Calculations on edgarbaileyite (Hg6Si2O7) with r2SCAN yield an average volume per atom of 17.1 A^3/atom. In the lab, it shows a volume of 16.74 Å³/atom (diffraction).
Calculations on a (121)-oriented CaAu2 surface (Imma, no. 74) with r2SCAN+rVV10 yield an electron work function of 3.58 eV.
With r2SCAN, we obtain for Tl2TiO3 (Pnma, no. 62) a lattice contribution to the thermal conductivity at room temperature, maximized over direction (Boltzmann equation, r2SCAN functional) of 1.49 W/(m·K).
Calculations on Sc2PdAl (Fm-3m, no. 225) with r2SCAN yield an average volume per atom of 18.8 A^3/atom.
Calculations on MgCN2 (R-3m, no. 166) (temperature: 300, grain: 20, mass of: Mg, mass: 112.4) with Boltzmann equation in the hybrid HSE06, with Mg's mass set to 112.4 yield an average κL at room temperature (HSE06 BTE, one element's mass modified) of 10.09 W/(m·K), a κL along the highest-κL direction with one element's mass modified (BTE, HSE06, 300 K) of 14.29 W/(m·K), a smallest principal value of the HSE06 BTE lattice thermal conductivity tensor at room temperature with the mass of one element artificially altered of 8.00 W/(m·K), a lattice thermal conductivity anisotropy ratio κ_max/κ_min at room temperature (BTE, HSE06, one element's mass changed) of 1.79, a HSE06-BTE mean phonon thermal conductivity κph at room temperature with no isotope disorder and the mass of one element substituted of 10.37 W/(m·K) and a HSE06-BTE average phonon linewidth normalized by frequency at room temperature with mass substitution on one element of 2.76 %.
Calculations on a (010)-oriented Zn2SnGeN4 surface (Pc, no. 7) with r2SCAN yield an IP of 5.62 eV.
With r2SCAN, we obtain for CaAuP (P63/mmc, no. 194) a mean absorption cross section per unit volume of a small sphere in water at wavelengths from 400 to 700 nm of 11.8 μm² per μm³.
Calculations on Ag2ZnSiO4 (Pc, no. 7) with phonons at Γ and the response to a field (r2SCAN) yield a static dielectric constant used in AMSET of 9.5 and an effective polar phonon energy of 43 meV.
With r2SCAN, we obtain for BaMn6O12 (C2/m, no. 12) a computed band gap Eg of 0.39 eV.
Calculations on ErCo2Si2 (I4/mmm, no. 139) with r2SCAN yield a width of the photon-energy interval showing hyperbolic behaviour of 0.00 eV, a C* of 7, a CIELAB lightness of 72, an a* (CIE 1976 L*a*b*) of 6, a CIE b* of 4 and a minimum principal-axis plasma energy ħω_p,min of 3.50 eV.
With the bands' velocities (r2SCAN, with PBEsol's spin-orbit correction), we obtain for Ir3Zn5 (Cmmm, no. 65) a plasma energy ħω_p (r2SCAN) of 4.01 eV.
With r2SCAN, we obtain for SrLaO2Br (Cmcm, no. 63) a K0 of 37 GPa.
With Boltzmann equation in r2SCAN, we obtain for K2ZnH4 (Pnma, no. 62) a r2SCAN BTE mode-averaged phonon linewidth normalized by frequency at room temperature of 9.40 %.
With r2SCAN with the gap of HSE06, with independent particles, we obtain for NiInF6 (P-1, no. 2) an imaginary part of the film's refractive index at 193 nm of 0.25 and a film n at 193 nm of 1.76.
With HSE06, we obtain for TlPt2Se3 (P-3m1, no. 164) a lattice thermal conductivity along the a axis at room temperature from the Boltzmann transport equation with HSE06 of 3.26 W/(m·K), a κ_lat along the b axis at room temperature from the phonon Boltzmann equation in HSE06 of 3.26 W/(m·K), a lattice thermal cond. κ_latt ∥ c (T = 300 K, HSE06, Boltzmann eq.) of 0.24 W/(m·K), a Λ at κ_cum/κL = 0.5 (HSE06 phonon BTE, 300 K) of 22.0 nm, a mean phonon thermal conductivity κph at room temperature for isotopically pure material (Boltzmann transport, HSE06) of 2.37 W/(m·K) and a relative contribution of four-phonon processes to the scattering of heat-carrying modes at room temperature, from the Boltzmann transport equation with HSE06 of 13.6 %.
With r2SCAN, we obtain for Sc3Pd4 (R-3, no. 148) an average volume per atom of 17.4 A^3/atom.
Calculations on Sr2DyTaO6 (P21/c) with r2SCAN+rVV10 yield a frequency of the lowest-lying optical mode of 83 cm^-1, a wavenumber of the highest vibrational mode at the Brillouin zone center with TO–LO splitting of 810 cm^-1, a combined spectral width of the hyperbolic regions of 198 cm^-1 and a lowest polar phonon frequency of 90 cm^-1.
Calculations on Na6TeO6 (P21/c) with DD-r2SCANH with spin-orbit coupling yield a lowest direct band-to-band transition energy minus band gap in DD-r2SCANH of 0.00 eV.
Calculations on a (311)-oriented cubic spinel CdCr2O4 surface with r2SCAN+U (remark: may be polar) yield a surface energy γ of 1.74 J/m2.
Calculations on the (010) surface of ZrTa2C2 (Immm) with r2SCAN yield an electron work function of 3.81 eV.
With r2SCAN, we obtain for a (21-1)-oriented PbLa3O6 surface (C2/c, no. 15) a surface energy γ of 0.65 J/m2.
With r2SCANh, we obtain for Mg14CdZnO16 (P4/mmm, no. 123) a computed band gap Eg of 4.55 eV.
Calculations on Zn2Al2O5 (R3m, no. 160) with r2SCAN yield a modulus of rigidity (G) of 64 GPa and an elastic modulus (E) of 174 GPa.
With r2SCAN+rVV10, we obtain for LiHgCl3 (Pnma, no. 62) a magnetization M of 0.00 Bohr magnetons per atom.
Calculations on La2SiP (Cmcm, no. 63) with r2SCAN yield a Λ at κ_cum/κL = 0.5 (r2SCAN phonon BTE, 600 K) of 29.4 nm and a four-phonon (4ph) share of scattering among the phonons responsible for heat transport at 600 K from the Peierls–Boltzmann equation in r2SCAN of 12.4 %.
Calculations on Ag2GaBO4 (I-4, no. 82) with r2SCAN's bands fitted to HSE06's (with spin-orbit coupling) yield an E_CBM − E_VBM of the bands used (HSE06+SOC) of 2.03 eV.
Calculations on Ca9Sn3O2 (P-3m1, no. 164) with r2SCAN yield a density of 3.56 g/cc, a formation energy with respect to competing phases of 20 meV atom⁻¹ and a cohesive energy of 3.88 eV atom⁻¹.
Calculations on CaLu2O4 (Pnma, no. 62) with r2SCAN0 yield an average volume per atom of 13.1 A^3/atom. When it is measured, the volume is 13.29 Å³/atom (diffraction).
Calculations on HgGa2Se3 (P21/m, no. 11) with r2SCAN yield a density of 4.99 g/cc, a formation energy with respect to competing phases of 57 meV atom⁻¹ and a cohesive energy of 2.82 eV atom⁻¹.
Calculations on Ti2Bi (I4/mmm, no. 139) with r2SCAN+rVV10 yield a K0 of 86 GPa.
Calculations on Pb2TeBr2 (Pnma, no. 62) with HSEsol yield an average volume per atom of 32.2 A^3/atom.
Calculations on IrF4 (Fdd2) with r2SCAN yield a ΔEf of -1.58 eV atom⁻¹.